* monoclinic MgAgCl3 (P2_1/m), (010) slab, 13.0 Å thin film: BEEF-vdW ionization potential 6.88 eV
* tetragonal SiS2 (I-42d), Zn substituting for Si, 1 in 8: DFT (PBEsol) substitution energy 2.94 eV
* Nb2Co2In (P4/mbm), (101) surface, 8.4 Å film: HISS work function 3.78 eV
* Fe7Ni2 (P-3m1), (0001) surface, 21.9 Å film: DFT (PBEsol) net moment 2.17 μB per atom
* Li2TiTeO6 (R3), Mn substituting for Li (3-fold site), 1 in 8: DFT (PBEsol) (remark: doubtful: the moment doesn't fit the electron count, so bands are partly filled on this k-mesh) calculated widest gap near the Fermi level 0.996 eV, calculated gap between filled and empty levels 0.000 eV [expt.: undoped Li2TiTeO6 (Pnn2): band gap 3.67 eV]
* cubic CsRbMnI6 (F-43m): r2SCAN meta-GGA density 4.597 g/cm³, mean distance to the nearest neighbour 3.018 Å, lattice constant a 11.44 Å, mean distance from Rb to its 12 nearest neighbours 4.045 Å, mean distance from Cs to its 12 nearest neighbours 4.045 Å
* Ba2In3Bi2, (100) slab, thickness: approx. 12 Å, indexing: ordered cell, substitution: As for outermost Bi: r2SCAN meta-GGA calculated band gap 0.00 eV
* triclinic ordered Hf1.5Zr1.5O (P1): MACE-MPA-0 (machine-learned potential) energy of formation -1.44 eV per atom
* CaNi4Si6 (I-42m): PBEsol+DMFT largest lasting moment of a d shell in the paramagnet 0.025 μB, largest instantaneous moment of a d shell 0.958 μB, mass enhancement of the quasiparticles 1.067
* tetragonal Mg3Cd3Zn2S8 (P-4), neutral native zinc interstitial (Zn_{i}), 32-atom supercell: r2SCAN meta-GGA calculated widest gap near the Fermi level 1.267 eV, calculated gap between filled and empty levels 0.709 eV
* In2Ga2As3Sb (Cm), (010) surface, 10.6 Å film: DFT (PBEsol) electron affinity 4.20 eV
* TiTaWRu (P4mm), (110) surface, 17.7 Å film: DFT (PBEsol) surface energy 3.03 J/m²
* orthorhombic ordered Ta0.5Nb1.5Ru (Amm2): optB86b-vdW energy of mixing from Ta2Ru and Nb2Ru in the I4/mmm structure -1.569 meV/atom
* rhombohedral VMn3Te8 (R-3m), two-dimensional (2D) nanosheet, 2 monolayers: HISS net moment 0.87 μB per atom
* monoclinic AuNbS3 (P2_1/m), two-dimensional (2D) nanosheet, 2 monolayers: TASK electron affinity 5.32 eV
* trigonal BaPtBiO6 (P312), neutral native platinum interstitial (Pt_{i}), 27 atoms per supercell, pure elements as reference: SevenNet-l3i5 (machine-learned potential) defect formation energy -0.62 eV
* trigonal BeZn2Se2Te (P3m1), (11-20) slab, 9.9 Å thin film: DFT (PBEsol) electron affinity 3.61 eV
* cubic Mn (Fm-3m), iron on a lattice site (Fe_{Mn}), substitution level 1/27: SOGGA (remark: doubtful: it includes the strain energy of another functional's geometry) substitution energy 0.02 eV
* GeSi4 (I41/amd), (001) surface, 13.7 Å film, hydrogen-capped: MS1 electron affinity 3.72 eV
* rhombohedral In4Al4PAs7 (R3m), neutral arsenic vacancy defect (Vac_{As}) (site 5 of 7), 48-atom supercell: DFT-LDA calculated gap between filled and empty levels 0.000 eV
* tetragonal IrCoNi2Al4 (I4mm), (100) slab, 6.0 Å thin film: DFT (PBEsol) work function 4.95 eV
* triclinic Hf2Nb7C6 (P1): HSE03 density of states within about 0.4 eV of the Fermi level 0.254 states/eV per atom
* cubic Cs2LiYI6 (Fm-3m), neutral lithium vacancy defect (Vac_{Li}), 40-atom supercell: PBE0 (remark: doubtful) net spin moment of the cell 1 μB
* tetragonal ordered Zr0.5Ti0.5O2 (P-42_1m): DFT-LDA calculated band gap 2.30 eV [expt.: Zr0.5Ti0.5O2 (alloy, Pbcn): band gap 3.65 eV (diffuse reflectance at room temperature)]
* Nb5Al (Cmmm), (010) surface, 20.4 Å film: DFT (PBEsol) surface energy 2.66 J/m²
* GaAl4N5 (Immm), (001) surface, 21.7 Å film: r2SCAN meta-GGA ionization potential 4.74 eV
* monoclinic AgH3NBr (P2_1/m): rev-vdW-DF2 calculated band gap 2.45 eV
* rhombohedral Ga7Te10 (R32): r2SCAN meta-GGA (remark: doubtful: it includes the strain energy of another functional's geometry) energy of formation -0.40 eV per atom [expt.: formation enthalpy -958 kJ/mol (relying on a tabulated enthalpy of Ga₂Te₃, at 298 K, by the electromotive force method)]
* HgZn2Te3 (Imm2), (010) surface, 13.2 Å film: DFT-LDA surface energy 0.40 J/m²
* B2 NiAl (Pm-3m), Ru substituting for Ni, 1 in 16: DFT-LDA (remark: doubtful: it includes the strain energy of another functional's geometry) substitution energy 0.12 eV
* Mg4Cd4S4TeSe3 (I4/mmm): DFT (PBEsol) volume 20.8 Å³ per atom
* Nb8Ni (I4/mmm), (100) surface, 19.1 Å film: r2SCAN meta-GGA surface energy 2.63 J/m²